First-principles data

* amorphous BLaO3 on 4H-SiC: r²SCAN (remark: a learned potential made the glass) insulator density 4.72 g/cm³, insulator's optical permittivity 3.30
* film of hexagonal Zn(0001) on orthorhombic AlGaN<sub>2</sub>(010) [wurtzite (10-10)]: r2SCAN+rVV10 with HSE06 band edges (remark: this method failed a lab check: a barrier's change between two metals on one substrate) electron barrier 2.01 eV, hole barrier 2.38 eV
* P-3m1 MgBr2(0001) on F-43m SiGe(110): r2SCAN+rVV10 with HSE06 band edges valence offset (film less substrate) -2.96 eV, conduction offset (film less substrate) 1.49 eV
* γ-Ca<sub>2</sub>GeO<sub>4</sub>(100) with an orthorhombic AlInN<sub>2</sub>(110) [wurtzite (10-10)] overlayer: r2SCAN+rVV10 with HSE06 band edges valence offset (film less substrate) 1.99 eV, conduction offset (film less substrate) -0.944 eV
* Fm-3m BaF2(111) on R-3m Ca2PI(0001): r2SCAN+rVV10 with HSE06 band edges valence offset (film less substrate) -3.83 eV, conduction offset (film less substrate) 2.68 eV
* CsMgNbO4 (F-43m): G0W0 from r2SCAN (with r2SCAN's spin-orbit coupling added) computed least direct gap by G0W0 with spin-orbit coupling 6.65 eV, computed excess of the least direct gap over the band gap by G0W0 with spin-orbit coupling 0.00 eV
* cubic RuAl(100)/body-centered cubic Nb(100) junction: r2SCAN+rVV10 work of separation 6.06 J/m², shortest distance across 2.38 Å, contact potential 0.833 eV
* Fm-3m Cu(111) on Pnma BiF3(010): r2SCAN+rVV10 shortest distance across 2.10 Å, interface dipole -0.339 eV
* In<sub>0.5625</sub>Ga<sub>0.4375</sub>As<sub>0.0625</sub>Sb<sub>0.9375</sub>/In<sub>0.125</sub>Al<sub>0.875</sub>As<sub>0.4375</sub>Sb<sub>0.5625</sub> heterostructure, strained to In<sub>0.125</sub>Al<sub>0.875</sub>Sb (001): HSE06 + spin-orbit coupling electron barrier from the first layer into the second 0.500 eV, hole barrier from the first layer into the second 0.488 eV, computed first layer's gap 0.190 eV, computed second layer's gap 1.18 eV
* Fm-3m YH2(111) on I4122 CdAs2(100): r2SCAN+rVV10 shortest distance across 2.56 Å, interface dipole -1.19 eV
* Sn<sub>2</sub>Nb<sub>2</sub>O<sub>7</sub> (C2/m, #12): r²SCAN volume 14.3 Å³ per atom
* tetragonal CuAlS<sub>2</sub>(110)/rhombohedral LaAlO<sub>3</sub>(11-20) junction: r2SCAN+rVV10 work of separation 1.68 J/m², shortest distance across 1.87 Å, interface dipole 1.51 eV
* P-62m TaN(10-10) on F-43m BeTe(110): r2SCAN+rVV10 shortest distance across 1.65 Å, interface dipole -1.10 eV
* hexagonal Sr(0001)/cubic HfB<sub>12</sub>(100) junction: r2SCAN+rVV10 work of separation 2.24 J/m², shortest distance across 2.53 Å, contact potential -1.90 eV
* P63mc PbI2(0001) [4H polytype] on P63/mmc InSe(0001), fit 2: r2SCAN+rVV10 with HSE06 band edges valence offset (film less substrate) -0.844 eV, conduction offset (film less substrate) 0.233 eV
* Y<sub>2</sub>InGe<sub>2</sub> (P4/mbm, #127): r²SCAN volume 22.8 Å³ per atom
* Fm-3m Ag(100) on C2/m Al2O3(100): r2SCAN+rVV10 (remark: this method failed a lab check: work of separation) work of separation 0.627 J/m²
* tetragonal Pd<sub>4</sub>Se(001)/trirutile MgSb<sub>2</sub>O<sub>6</sub>(001) junction: r2SCAN+rVV10 (remark: this method failed a lab check: work of separation) work of separation 2.07 J/m²
* boron nitride (BN) (F-43m, #216): r²SCAN shear modulus 403 GPa, Young's modulus 901 GPa; vs experimental value: shear modulus = 409 GPa (cubic), Young's modulus = 909 GPa (single crystal)
* CaSb (P6<sub>3</sub>/mmc, #194): r²SCAN formation energy -1.10 eV per atom
* Fm-3m LiBr(100) on P63/m Si3N4(10-10): r2SCAN+rVV10 with HSE06 band edges valence offset (film less substrate) -1.17 eV, conduction offset (film less substrate) -0.828 eV
* tetragonal NbRu(111)/orthorhombic MoO<sub>3</sub>(100) junction: r2SCAN+rVV10 shortest distance across 2.01 Å, interface dipole -3.05 eV
* Zr<sub>2</sub>Ta<sub>2</sub>GaB<sub>6</sub>(11-28) surface (P-6m2, #187): r²SCAN surface energy 2.78 J/m²
* cubic TiN(100)/body-centered cubic Ta(100) junction: r2SCAN+rVV10 work of separation 2.70 J/m², shortest distance across 2.20 Å, contact potential -1.11 eV